First-principles data

| Formula | Space group | System | lab value | Functional | Remark | Result |
|---|---|---|---|---|---|---|
| CrTaO4 | Cmcm | - | - | GGA-PBEsol | - | maximum spin magnetic moment on a single atom 2.787 μB |
| V2CrCSb | Cmcm | - | - | GGA-PBE | - | maximum spin magnetic moment on a single atom 1.490 μB |
| rhombohedral ScBi2FeO6 | R3, #146 | +2.25% shear deformation between [11-20] and [0001] | - | r2SCAN+rVV10 | not the ground state | maximum spin magnetic moment on a single atom 3.853 μB |
| clinopyroxene CaCoSi2O6 | - | +2% axial strain in the [010] direction | unstrained CaCoSi2O6 (C2/c): ordered moment 3.3 μB (for Co, neutron powder diffraction) | PBEsol+U | - | maximum spin magnetic moment on a single atom 2.660 μB |
| rhombohedral Cr3MnSi4 | R3, #146 | under biaxial strain of -0.8% in the (0001) plane | - | LAK | doubtful | maximum spin magnetic moment on a single atom 2.075 μB |
| triclinic CuPbF6 | P-1, #2 | +2.25% shear deformation between [001] and [100] | - | GGA-PBEsol | - | maximum spin magnetic moment on a single atom 0.763 μB; E_strain 0.787 meV per atom; tangential stress 0.768 GPa |
| MgP2Cr2O10 | P1 | on the lattice of MgP2Mo2O10 | - | GGA-PBE | - | maximum spin magnetic moment on a single atom 2.283 μB |
| double perovskite Ba2YbRuO6 | - | - | ordered moment 2.57 μB (for Ru, 10 K, neutron powder diffraction) | r²SCAN | 4f moments left out | maximum spin magnetic moment on a single atom 2.069 μB |
| rhombohedral Li3Fe3MnO8 | R-3m, #166 | - | - | PBE+U | - | maximum spin magnetic moment on a single atom 4.280 μB |
| tetragonal NaMnAs | P4/nmm, #129 | - | ordered moment 4.01 μB (powder, for Mn, 14 K, neutron diffraction) | GGA-PBE | - | maximum spin magnetic moment on a single atom 3.429 μB |
| cubic spinel CuRh2O4 | - | under an applied pressure of 9 GPa | CuRh2O4 (tetragonally distorted spinel, I41/amd) at ambient pressure: ordered moment 0.56 μB (powder, for Cu, 4 K, neutron scattering) | GGA-PBE | - | maximum spin magnetic moment on a single atom 0.304 μB |
| cubic GdN | Fm-3m, #225 | under biaxial strain of -0.5% in the (110) plane | GdN (Fm-3m): ordered moment 7 μB (film, 79.4 nm, for Gd, SQUID saturation magnetisation) | r2SCAN+D3(BJ) | - | maximum spin magnetic moment on a single atom 6.790 μB |
| monoclinic MnFeGa2F10 | C2/m, #12 | under biaxial strain of +3% in the (001) plane | - | LDA | - | maximum spin magnetic moment on a single atom 4.663 μB |
| rhombohedral Fe2Co4InPb | R-3m, #166 | - | - | r²SCAN | - | maximum spin magnetic moment on a single atom 3.090 μB |
| MnHg4O5 | P3m1 | - | - | r²SCAN | - | maximum spin magnetic moment on a single atom 4.440 μB |
| Fe4GeO8 | P-1 | - | - | r²SCAN | - | maximum spin magnetic moment on a single atom 4.100 μB |